DFT results

silver mercury gallium selenide (AgHgGaSe3) (No. 20) / HSE06 hybrid DFT / theoretical least direct gap: 1.55 eV
SrCaIBr3 (P21) / HSE06 hybrid DFT / theoretical least direct gap: 5.04 eV / theoretical band gap with spin-orbit coupling: 4.78 eV
chalcopyrite NaPN2 (No. 122) / HSE06 hybrid DFT / theoretical least direct gap: 6.32 eV
cesium sodium oxide (Cs3NaO2) (No. 166) / HSE06 hybrid DFT / theoretical least direct gap: 2.18 eV
Nb2TeO7 (P21/c) / HSE06 hybrid DFT / theoretical least direct gap: 3.10 eV / theoretical band gap with spin-orbit coupling: 3.00 eV
stibnite (Sb2S3) (No. 62) / HSE06 hybrid DFT / theoretical least direct gap: 1.71 eV / theoretical band gap with spin-orbit coupling: 1.63 eV [experimental value: smallest direct gap = 1.72 eV (single crystal, optical absorption), band gap = 1.72 eV (orthorhombic, 298 K, direct)]
Cs2S2O5 (No. 11) / HSE06 hybrid DFT / theoretical least direct gap: 4.71 eV
sodium zinc selenide (Na2ZnSe2) (No. 36) / HSE06 hybrid DFT / theoretical least direct gap: 2.62 eV [experimental value: Na2ZnSe2 (Ibam): band gap = 2.9 eV (powder, diffuse reflectance)]